Computed values

Calculations on orthorhombic Y-Cu-Pd-Ga compound Y<sub>3</sub>Cu<sub>3</sub>PdGa<sub>4</sub> (Imm2, #44) with PET-MAD-S 1.6 (machine-learned potential) yield a cell volume per atom of 18.0 Å3/atom.

With PET-OMAD-S (machine-learned potential), we obtain for monoclinic ScMoO<sub>4</sub>F (C2/m, #12) a cell volume per atom of 17.0 Å3/atom.

Calculations on monoclinic tantalum iridium oxide (TaIrO<sub>4</sub>) (C2/m, #12) with hybrid DFT (HSE06) yield a cell volume per atom of 13.1 Å3/atom.

With DFT (PBEsol), we obtain for Ra2NaAg3Si2S8 (P2) a cell volume per atom of 23.2 Å3/atom.

Calculations on orthorhombic Fe-Ni-Al-Ga compound Fe<sub>6</sub>Ni<sub>8</sub>AlGa (Cmmm, #65) with MACE-MPA-0 (machine-learned potential) yield a cell volume per atom of 11.7 Å3/atom.

Calculations on monoclinic lanthanum ruthenium silicide (LaRuSi<sub>2</sub>) (P2<sub>1</sub>/m, #11) with DFT (PBEsol) yield a cell volume per atom of 18.7 Å3/atom.

Calculations on monoclinic Ti-Al compound TiAl<sub>6</sub> (C2/m, #12) with EAM (force field) yield a cell volume per atom of 16.4 Å3/atom.

With DFT (r2SCAN), we obtain for orthorhombic Rb<sub>2</sub>PdN<sub>2</sub>O<sub>4</sub>Cl<sub>2</sub> (Cmce, #64) a cell volume per atom of 20.5 Å3/atom. When it is measured, the volume is 20.71 Å³/atom (diffraction).

Calculations on orthorhombic Sr-Pt-Al compound SrPtAl<sub>3</sub> (Fmm2, #42) with OFR2 yield a cell volume per atom of 20.5 Å3/atom.

With DFT (r2SCAN), we obtain for SnPtS2Te2 (Imm2) a cell volume per atom of 26.7 Å3/atom.

With DFT (PBEsol), we obtain for BaSrLi2Bi2Te6 (Pm) a cell volume per atom of 32.6 Å3/atom.

With DFT (r2SCAN), we obtain for hexagonal iron germanide (Fe<sub>2</sub>Ge) (P-62m, #189) a cell volume per atom of 12.5 Å3/atom.